Within MACE-MPA-0 (machine-learned potential), AgNi2VS4 (space group P-42m, #111) (+2.4% uniaxial strain along [110]) is found to have a volume per atom of 21.2 Å³/atom.
ordered Cu2HgSi0.5Ge0.5S4 (space group Pm, #6) (-1% uniaxial strain along [100]) was studied in hybrid DFT (HSE06), where its volume per atom equals 19.8 Å³/atom.
Na2MgSbH (space group P4/mmm, #123) was studied in rev-vdW-DF2, where its volume per atom equals 19.3 Å³/atom.
BaGaSi (space group P-6m2, #187) was studied in hybrid DFT (HSE06), where its volume per atom equals 26.7 Å³/atom.
Within DFT (PBEsol), Mo2Ru4AgAl (space group R-3m) (-3.6% uniaxial strain along [0001]) is found to have a volume per atom of 14.0 Å³/atom.
LaNiAl (space group P-62m, #189) was studied in DFT (r2SCAN), where its volume per atom equals 20.1 Å³/atom.
When BN (P63/mmc) at ambient pressure is measured, the volume is 9.04 Å³/atom (diffraction). h-BN (space group P63/mmc) (at 4 GPa) was studied in r2SCAN+rVV10, where its volume per atom equals 8.1 Å³/atom.
AgZnAlTe3 (space group Cm, #8) was studied in PET-OMat-S+D3(BJ) (machine-learned potential), where its volume per atom equals 29.5 Å³/atom.
MgAs2 (space group P21/m, #11) was studied in DFT (PBEsol), where its volume per atom equals 21.4 Å³/atom.
Experiment gives unstrained NbC (Fm-3m) a volume of 11.16 Å³/atom (diffraction). Within DFT (PBEsol), cubic NbC (+0.75% uniaxial strain along [111]) is found to have a volume per atom of 11.1 Å³/atom.
Experiment gives Rb2Se (Fm-3m) a volume of 42.97 Å³/atom (diffraction). Within PET-MAD-S 1.6 (machine-learned potential), cubic Rb2Se is found to have a volume per atom of 43.2 Å³/atom.
Within rMS-RPBEl, Ti2NbZn (space group Fm-3m, #225) is found to have a volume per atom of 16.3 Å³/atom.
Sc2HfIr2 (space group P-3m1, #164) was studied in DFT-LDA, where its volume per atom equals 18.7 Å³/atom.
Within DFT (PBEsol), InGa2P3 (space group I-4m2, #119) (-1.2% biaxial strain in the (001) plane) is found to have a volume per atom of 21.5 Å³/atom.
Nb3Mo2 (space group Fmmm) was studied in r2SCAN+rVV10+SOC, where its volume per atom equals 16.8 Å³/atom.
Within DFT (r2SCAN), ordered Mo0.25W0.75O3 (space group P1, #1) is found to have a volume per atom of 13.2 Å³/atom.
AlB2N3 (space group Imm2, #44) was studied in DFT-LDA, where its volume per atom equals 7.1 Å³/atom.
KHClI (space group Pm, #6) was studied in DFT (r2SCAN), where its volume per atom equals 37.1 Å³/atom.
Measurements on unstrained TiO2 (Pbca) find a volume of 10.72 Å³/atom (diffraction). Within DFT (r2SCAN), brookite TiO2 (space group Pbca) (-0.8% uniaxial strain along [001]) is found to have a volume per atom of 10.7 Å³/atom.
Within DFT (PBEsol), ordered Rb0.5Cs0.5ZnAs (space group P-3m1, #164) is found to have a volume per atom of 28.8 Å³/atom.
ScGaAlN3 (space group P3m1, #156) (-0.5% uniaxial strain along [1-100]) was studied in DFT (PBEsol), where its volume per atom equals 9.6 Å³/atom.
Within DFT (PBEsol), B2PSb (space group R3m, #160) (at 8 GPa) is found to have a volume per atom of 13.9 Å³/atom.
TaNb2Si2 (space group P4/mbm) was studied in SOGGA11, where its volume per atom equals 16.0 Å³/atom.
Within MACE-MPA-0 (machine-learned potential), Ba3Ti2S6 (space group I4/mmm, #139) is found to have a volume per atom of 26.0 Å³/atom.
NiLiZn5 (space group P4/mmm, #123) was studied in DFT (r2SCAN), where its volume per atom equals 14.2 Å³/atom.
KInCl3 (space group R3, #146) was studied in DFT (PBEsol), where its volume per atom equals 30.8 Å³/atom.
Within DFT (PBEsol), CsKCd2As2 (space group C2/m) is found to have a volume per atom of 31.6 Å³/atom.
ordered In0.8Ga0.2Sb (space group Imm2, #44) was studied in PET-OMAD-S (machine-learned potential), where its volume per atom equals 33.3 Å³/atom.
In experiments on TiIr3 (Pm-3m), the volume is 14.21 Å³/atom (diffraction). L12 TiIr3 was studied in MS2, where its volume per atom equals 14.1 Å³/atom.
Within DFT (r2SCAN), Rb2Na2MgZn3P4 (space group Fmm2) is found to have a volume per atom of 23.4 Å³/atom.
Within r2SCAN+SOC, HfRhCuAl (space group F-43m, #216) is found to have a volume per atom of 15.1 Å³/atom.
BaAgGe3 (space group Fmm2, #42) was studied in r2SCAN+SOC, where its volume per atom equals 23.0 Å³/atom.